Calculated properties

| Formula | Symmetry | System | Functional | Remark | Result | experimental value |
|---|---|---|---|---|---|---|
| CaRuBN | P4/nmm | - | HSEsol | - | calculated energy gap 0.00 eV | - |
| monoclinic ZnInGa | #12 | - | PBEsol | - | min. internuclear distance 2.534 angstrom | - |
| MnGaSi | I4/mmm | (101) surface, 8.7 Å film | PBEsol | - | average DOS within approximately ±0.2 eV of the Fermi level 0.606 states/eV per atom; spin polarisation of the electronic states near the Fermi level 5.53 %; largest on-site spin moment 3.037 μB | - |
| monoclinic La3Zn8In3 | #12 | Cd replacing In (8-fold site), sublattice concentration 1/6 | rev-vdW-DF2 | doubtful: it includes the strain energy of another functional's geometry | energy of substitution 0.13 eV | - |
| cubic Sc2Ru6B | #225 | - | r²SCAN | - | E_form -0.27 eV/atom | - |
| rhombohedral MgTe (magnesium telluride) | #166 | nanosheet, 2 layers thick | rVV10 | - | EA 3.39 eV | - |
| L12 TiPt3 | Pm-3m | In substituting for Pt, 8.33% In | r²SCAN | - | length of lattice vector a 3.951 angstrom; average nearest-neighbor distance at the 12-coordinate dopant site 2.844 angstrom; volume change per atom 2.311 % | - |
| WMoIrAg | - | thin (001)-oriented layer, ≈10-Å-thick layer with the outermost Mo substituted by Ru, indices in the ordered crystal's lattice basis | PBEsol | - | mean nearest-neighbor separation 2.629 angstrom; vertical distance between the top and bottom atoms 7.526 angstrom; nearest-neighbor distance between a substituted site and the rest of the film 2.570 angstrom | - |
| rhombohedral MgAl2HfO6 | #146 | - | r2SCAN-L | doubtful | harmonic mean of the directional hole effective masses 1.187 m_e | - |
| ZrAgInSn | Pmmm | - | PET-OMat-S (machine-learned potential) | - | volume 21.4 A^3/atom | - |
| MgAs2O6 | P-31m | - | PBEsol | - | lowest ω_opt(Γ) (< 0 if imaginary) 189.8 1/cm; ε∞ (isotropic average) 3.741; isotropically averaged refractive index n(λ → ∞) 1.934; signed birefringence (nε − nω) -0.231 | - |
| Pt3Cu5 | R-3m | - | r²SCAN | - | length of lattice vector a 5.367 angstrom; lattice constant c 12.67 angstrom | - |
| monoclinic TiCo3 | #12 | - | r²SCAN | doubtful | average DOS within approximately ±0.4 eV of the Fermi level 0.868 states/eV per atom; spin polarisation of the electronic states near the Fermi level -75.01 %; largest on-site spin moment 1.464 μB | - |
| hexagonal Hf3IrAl3Si2 | #189 | - | PBEsol | - | average DOS within approximately ±0.2 eV of the Fermi level 0.613 states/eV per atom; G_VRH 66.97 GPa; Young's modulus (Voigt–Reuss–Hill average) 175.6 GPa; elastic constant C11 214.6 GPa; elastic constant C12 119.3 GPa; elastic constant C13 118.1 GPa | - |
| monoclinic Cs3RbPd2Se4 | #8 | - | PBEsol | - | ε∞ (isotropic average) 6.636; isotropically averaged refractive index n(λ → ∞) 2.576 | - |
| tetragonal LiCuIn2Se4 | #121 | Ge replacing In, sublattice concentration 1/8 | r²SCAN | - | energy of substitution 1.76 eV | - |
| WTe2 | P-6m2 | sheet, 2 layers | r2SCAN+rVV10 | - | calculated energy gap 1.17 eV | WTe2 (Pmn21): band gap = 0.07 eV (nanostructure, 1 layer, micro-focus laser ARPES at 30-40 K) |
| orthorhombic Ag2SnSe2Te | #36 | (010) slab, d_slab = 3.8 Å | LDA | - | EA 4.40 eV | - |
| monoclinic SnGe3Te4 | #6 | neutral H interstitial defect, 32-atom host supercell, chemical potentials taken from the elemental phases | LDA | doubtful: it includes the strain energy of another functional's geometry | energy of formation 0.75 eV | - |
| orthorhombic Mo3WSi4Ge4 | #71 | - | r²SCAN | - | volume 14.2 A^3/atom | - |
| rhombohedral GaAl7As4Sb4 | #146 | neutral Al interstitial, 32-atom host supercell, chemical potentials taken from the elemental phases | HSE06 | doubtful: it includes the strain energy of another functional's geometry | energy of formation 1.94 eV | - |
| monoclinic SrHf2N3 | #12 | Cl replacing N (4-fold site), sublattice concentration 1/15 | r²SCAN | - | average DOS within approximately ±0.4 eV of the Fermi level 0.234 states/eV per atom | - |
| monoclinic Ba2Ag2S2Se | #12 | (001) slab, d_slab = 17.8 Å | BLYP | - | valence band maximum below the vacuum level 4.10 eV | - |
| YScCS | P63mc | - | PET-OMat-S (machine-learned potential) | - | elastic constant C44 76.10 GPa; Poisson's ratio (Voigt–Reuss–Hill average) 0.216; longitudinal sound speed in the polycrystalline material 7.087 km s⁻¹; polycrystalline transverse sound velocity 4.264 km s⁻¹; Debye temperature derived from elastic moduli 542.8 K | - |
| hexagonal KLuO2 | #194 | (11-20) slab, d_slab = 6.7 Å | PBEsol | - | EA 1.15 eV | - |
| monoclinic Ca2CoC2N2 | #15 | - | r²SCAN | - | average DOS within approximately ±0.4 eV of the Fermi level 0.278 states/eV per atom | - |
| trigonal MgCd4Hg3S8 | #156 | neutral Cd monovacancy (site 4 of 4), supercell size: 48 atoms | r²SCAN | doubtful: the moment doesn't fit the electron count, so bands are partly filled on this k-mesh | total spin magnetic moment of the cell 1.475 μB; largest on-site spin moment 0.303 μB | - |
| rhombohedral Zr3NbC2N2 | #166 | - | HSE06 | - | average DOS within approximately ±0.4 eV of the Fermi level 0.265 states/eV per atom | - |
| orthorhombic In5PAs2Sb2 | #44 | (100) slab, d_slab = 4.4 Å | LDA | - | valence band maximum below the vacuum level 5.18 eV | - |
| rhombohedral Ti3WRu4 | #166 | neutral Ru-on-Ti antisite (site 2 of 2), 32-atom host supercell, chemical potentials taken from the elemental phases | optPBE-vdW | doubtful: it includes the strain energy of another functional's geometry | energy of formation 1.59 eV | - |
| La2GeI2 | R-3m | sheet, 3 layers | PBEsol+D3(BJ) | - | EA 4.59 eV | - |
| orthorhombic CdZnGeO4 | #24 | Sn replacing Ge, sublattice concentration 1/4 | r²SCAN | doubtful | energy of substitution 1.14 eV | - |